Relaxed structures from a DFT study of Ag on Ca's site in CaF2 (Fm-3m)

They can include metastable forms and reference structures, such as a clean host or a free molecule. Learned potentials proposed many of the starting structures, and made any amorphous part.

A periodic cell (AgCa19F40, charge -5, net moment 2 μB), relaxed in DD-RSH-CAM:
60
Lattice="-2.7192 5.4383 8.1575 8.1575 5.4383 2.7192 -8.1575 5.4383 -2.7192" pbc="T T T"
F -6.428 7.024 -1.149
Ca -2.648 2.655 -0.033
Ca -5.398 5.436 -0.012
Ca -2.638 8.216 -0.004
F -1.341 4.185 1.157
F -1.285 6.711 1.242
F -4.298 9.452 1.207
F -4.084 4.041 1.255
F 3.862 4.215 1.327
F -4.035 6.737 1.262
F 1.307 6.776 1.417
F 1.235 4.114 1.493
F -6.715 6.78 1.454
F 3.892 6.81 1.502
F 1.712 9.311 1.564
F -2.207 8.742 2.217
Ca -0.085 2.597 2.633
Ca -2.612 5.411 2.588
Ca 2.587 5.427 2.744
Ca -5.336 8.149 2.727
Ca -0.067 8.261 2.659
Ca -2.667 10.899 2.695
Ag 7.437 5.48 2.791
F -3.967 6.719 3.853
F -9.182 9.338 3.876
F -1.293 4.107 3.981
F -1.327 6.73 3.983
F -4.017 9.557 4.025
F 3.848 6.621 4.134
F 1.288 6.849 4.103
F -6.633 9.531 4.106
F -3.984 12.211 4.118
F 1.313 4.056 4.162
F 1.429 9.543 4.154
F -1.251 12.205 4.314
F -1.253 9.493 4.384
F 5.901 7.636 4.928
Ca 0.024 5.449 5.417
Ca -2.743 8.04 5.419
Ca 2.846 8.145 5.455
Ca -5.262 10.87 5.471
Ca 0.088 10.869 5.517
Ca -2.714 13.68 5.472
F -4.923 7.626 5.914
F -1.003 7.057 6.555
F 4.221 9.565 6.588
F -3.767 9.633 6.708
F 1.541 6.75 6.798
F 1.497 9.511 6.766
F -6.612 9.6 6.799
F -3.856 12.135 6.799
F -6.621 12.213 6.778
F 1.432 12.208 6.818
F -1.201 12.224 6.918
F -1.098 9.638 7.024
Ca 0.141 8.14 8.161
Ca -2.596 10.886 8.161
Ca 2.785 10.876 8.216
Ca 0.12 13.621 8.18
F 3.282 8.74 8.695

A periodic cell (AgCa19F40, charge +1), relaxed in DD-RSH-CAM with forces of up to 0.28 eV/Å left:
60
Lattice="-2.7192 5.4383 8.1575 8.1575 5.4383 2.7192 -8.1575 5.4383 -2.7192" pbc="T T T"
Ag -8.15 5.44 -2.716
F -6.931 6.45 -1.68
F -4.202 6.796 -1.342
Ca -2.723 2.734 -0.062
Ca -5.425 5.343 0.029
Ca 0.001 5.439 0.001
Ca -2.784 8.095 0.08
F -6.804 6.81 1.24
F -1.384 6.651 1.332
F 1.355 6.671 1.342
F -1.35 3.905 1.417
F 1.414 3.913 1.39
F -4.056 4.057 1.39
F -4.11 6.753 1.372
F 4.045 6.8 1.356
F -4.142 9.483 1.355
F -1.467 9.298 1.507
F 1.443 9.324 1.519
Ca -2.729 5.428 2.744
Ca 2.755 5.42 2.715
Ca 0.002 8.101 2.747
Ca -5.468 8.157 2.723
Ca -2.756 10.763 2.713
Ca 0.022 2.805 2.817
F 6.9 6.429 3.74
F -1.374 12.244 3.925
F -4.08 6.797 4.02
F -1.356 6.774 4.032
F 1.342 4.115 4.096
F 1.425 6.8 4.081
F 4.192 6.784 4.075
F -6.91 9.532 4.083
F -4.143 9.517 4.078
F -1.361 9.543 4.126
F 1.363 9.519 4.14
F -4.059 12.201 4.063
F -1.344 4.072 4.234
F -9.618 9.886 4.417
Ca -2.74 13.511 5.342
Ca 0.038 5.553 5.446
Ca -2.719 8.216 5.411
Ca 2.75 8.159 5.436
Ca -5.473 10.897 5.445
Ca 0.012 10.889 5.414
F -4.159 6.99 6.642
F -1.249 7.02 6.65
F -1.367 12.412 6.742
F 1.425 6.833 6.803
F -6.762 9.516 6.802
F -4.071 9.644 6.816
F 1.392 9.563 6.787
F -1.333 9.667 6.827
F 1.338 12.26 6.769
F -4.131 12.404 6.769
F 4.086 9.507 6.919
Ca 0.066 8.22 8.079
Ca 2.706 10.973 8.128
Ca 0.005 13.583 8.221
F 1.485 9.521 9.502
F 4.213 9.87 9.841

A periodic cell (AgCa19F40, charge -5), relaxed in DD-RSH-CAM:
60
Lattice="-2.7192 5.4383 8.1575 8.1575 5.4383 2.7192 -8.1575 5.4383 -2.7192" pbc="T T T"
F -6.516 6.932 -1.223
Ca -2.586 2.708 -0.154
Ca -5.421 5.413 -0.009
Ca -2.67 8.245 0.098
F -4.042 3.988 1.239
F -1.298 4.187 1.21
F -1.292 6.736 1.197
F -4.311 9.444 1.221
F 3.928 4.217 1.341
F -4.072 6.687 1.271
F 1.299 6.723 1.411
F -6.719 6.818 1.426
F 1.296 4.056 1.467
F 3.914 6.832 1.511
F 1.758 9.195 1.64
F -2.452 8.471 2.456
Ca -2.633 5.402 2.584
Ca -0.009 2.613 2.684
Ca -0.142 8.255 2.652
Ca -2.664 10.803 2.673
Ca 2.603 5.442 2.75
Ag 7.383 5.501 2.766
Ca -5.308 8.138 2.789
F -4.025 6.609 3.899
F -9.298 9.418 3.943
F -1.294 4.028 3.984
F -1.328 6.638 3.973
F -4.059 9.623 4.035
F 1.292 4.068 4.133
F 1.282 6.86 4.108
F -6.711 9.558 4.054
F -3.951 12.241 4.103
F 3.858 6.602 4.18
F 1.444 9.568 4.196
F -1.232 12.177 4.265
F -1.259 9.475 4.387
F 6.168 7.401 4.666
Ca 0.003 5.46 5.433
Ca -2.798 7.996 5.378
Ca 2.824 8.133 5.44
Ca -2.657 13.627 5.431
Ca -5.27 10.873 5.457
Ca 0.095 10.855 5.511
F -5.168 7.891 5.643
F -0.925 7.192 6.466
F 4.253 9.466 6.58
F 1.565 6.75 6.823
F 1.549 9.493 6.83
F -3.778 9.581 6.758
F -6.638 9.705 6.8
F -3.878 12.126 6.753
F 1.372 12.195 6.781
F -6.61 12.322 6.777
F -1.242 12.298 6.884
F -1.063 9.719 7.051
Ca 0.118 8.172 8.18
Ca -2.596 10.896 8.15
Ca 0.147 13.643 8.165
Ca 2.772 10.986 8.258
F 3.629 9.043 9.011
